Simulation summary

PBE predicts that rhombohedral RhCo4Ni2 in R3m, #160 has a magnetic moment per atom of 1.25 μB per atom.
PBE gives orthorhombic NaCrF3 in Cmcm, #63 a magnetic moment per atom of 0.80 μB per atom.
PBEsol predicts that Mn2SeTe in P2/m has a magnetic moment per atom of 0.00 μB per atom.
PBE+rVV10L gives CdCl2-type CoCl2 (-0.8% strain applied along the [11-20] axis) a magnetic moment per atom of 1.00 μB per atom.
PBE gives trigonal Hf4Cr2CN in P-3m1, #164 a magnetic moment per atom of 0.58 μB per atom.
PBE predicts that K2FeCoSe4 in C2 (-1.2% biaxial strain in the (001) plane) has a magnetic moment per atom of 0.13 μB per atom.
PBEsol predicts that Mn3PtTe4 in C2/m (spins alternating (010) planes) has a magnetic moment per atom of 0.00 μB per atom.
PBE gives cubic La2FeTiO6 in Fm-3m, #225 a magnetic moment per atom of 0.21 μB per atom.
PBEsol predicts that orthorhombic Mn2FePtNi12 in Pmmm, #47 ((010)-plane biaxial strain: -1%) has a magnetic moment per atom of 1.02 μB per atom.
LDA+U predicts that trigonal CuGe2SnO5 in P3m1, #156 has a magnetic moment per atom of 0.03 μB per atom.
PBE predicts that BaCrO2 in P4/mmm (-2% biaxial strain in the (001) plane) has a magnetic moment per atom of 0.00 μB per atom.
PBE predicts that tetragonal CeVO4 in I41/amd, #141 ((100)-plane biaxial strain: +0.8%) has a magnetic moment per atom of 0.17 μB per atom.
PBEsol gives trirutile CoTa2O6 (-0.75% strain applied along the [100] axis) a magnetic moment per atom of 0.33 μB per atom.
PBE+U predicts that Ca3Ti2VO9 in Cmcm has a magnetic moment per atom of 0.07 μB per atom.
PBEsol gives orthorhombic perovskite CaRuO3 (+0.8% strain applied along the [100] axis) a magnetic moment per atom of 0.23 μB per atom.
WC gives C15 ScFe2 a magnetic moment per atom of 0.84 μB per atom. In experiments on ScFe2 (P63/mmc), the net moment is 0.967 μB/atom (at 4.2 K, by magnetometry).
PBEsol gives SrCuMnAs2 in I-4m2 a magnetic moment per atom of 0.74 μB per atom.
PBE gives tetragonal GdCo2Si2 in I4/mmm, #139 a magnetic moment per atom of 1.42 μB per atom.
LDA predicts that cubic TiNiAl2 in Fm-3m, #225 has a magnetic moment per atom of 0.00 μB per atom.
revPBE predicts that monoclinic MnVBi2Br2 in Pm, #6 (remark: not the ground state) has a magnetic moment per atom of 1.08 μB per atom.
r²SCAN predicts that clinopyroxene LiFeSi2O6 in C2/c, #15 has a magnetic moment per atom of 0.00 μB per atom.
LDA gives tetragonal Sc2MnS4Cl2 in I4/mmm, #139 a magnetic moment per atom of 0.33 μB per atom.
PBEsol predicts that tetragonal ordered Sr0.5Ca0.5RuO3 in P4/mmm, #123 has a magnetic moment per atom of 0.00 μB per atom.
HSEsol gives orthorhombic Co2RuO4 in Imma, #74 (+2% strain applied along the [010] axis) a magnetic moment per atom of 0.39 μB per atom.